Calculated properties

With PBE0, we obtain for GaAlSb2 (P3m1) a computed band gap of 1.26 eV.
Calculations on SrAg2BiP (I4mm) with r2SCAN yield a computed band gap of 0.00 eV.
In the lab, Nb2O5 (phase not stated) at ambient pressure shows a band gap of 3.4 eV (approximate). With PBEsol, we obtain for Nb2O5 (I4/mmm) (at p = 7.5 GPa) a computed band gap of 1.12 eV.
In experiments on SrS (Fm-3m), the band gap is 4.1 eV. Calculations on rock-salt SrS (Fm-3m) with HSE06 yield a computed band gap of 3.44 eV.
Calculations on MnFe2Co4Ni5 (Pmmm) (at p = 12 GPa) with PBE yield a computed band gap of 0.00 eV.
As measured, PbS0.5Se0.5 (alloy, Fm-3m) has a band gap of 0.33 eV (300 K). With HSE06@PBE, we obtain for Pb2SSe (R-3m) a computed band gap of 0.58 eV.
Experimentally, CrSb (P63/mmc) has a band gap of 0 eV (metallic, no gap). Calculations on NiAs-type CrSb (spins antiparallel between neighbouring (10-10) planes) with PBE yield a computed band gap of 0.00 eV.
As measured, Cu2ZnGeSe4 (I-4) has a band gap of 1.38 eV (powder, diffuse reflectance). Calculations on stannite Cu2ZnGeSe4 with HSE06 yield a computed band gap of 0.50 eV.
Calculations on Cd2HgS2Se (P3m1) (under biaxial strain of +0.8% in the (0001) plane) with HSE06@PBE yield a computed band gap of 0.95 eV.
With WC, we obtain for a freestanding sheet of TaSe2 (uniaxial strain of +3% parallel to the shortest primitive vector) a computed band gap of 0.00 eV.
Calculations on Cr2MnSb3 (P-3m1) (under biaxial strain of +0.5% in the (0001) plane) with PBEsol yield a computed band gap of 0.00 eV.
With optB88-vdW, we obtain for CSi7 (P-43m) a computed band gap of 0.00 eV.